formula & symmetry & case & functional & remark & computed band gap E$_g$ [eV] & experiment \\
\hline
pyrite-type osmium disulfide & Pa-3, no. 205 & - & HSEsol & - & 1.0 & optical gap 2.0 eV (300 K, direct) \\
TlAgTe$_2$ (thallium silver telluride) & I-4m2, no. 119 & - & HSE06+D3 & - & 0.0 & TlAgTe2 (phase not stated): band gap 0.6 eV \\
HfB$_2$O$_5$ & P2$_1$/c, no. 14 & - & r2SCAN0 & - & 7.4 & - \\
FeOCl & Pmmn & - & r2SCAN0 & - & 4.7 & band gap 1.9 eV \\
rhombohedral antimony & - & - & revPBE & - & 0.0 & Sb (amorphous): band gap 0.1 eV \\
chalcopyrite lithium gallium telluride & - & on the r2SCAN+rVV10 structure & an optimally tuned hybrid with spin-orbit coupling & - & 2.7 & band gap 2.41 eV \\
bixbyite-type thulium sesquisulfide & - & on the r2SCAN structure & TASK & 4f levels left out & 3.5 & Tm2S3 (cubic): band gap 2.43 eV \\
NaIn(TeO$_3$)$_2$ & Pbca, no. 61 & on the r2SCAN structure & B3LYP & - & 4.8 & - \\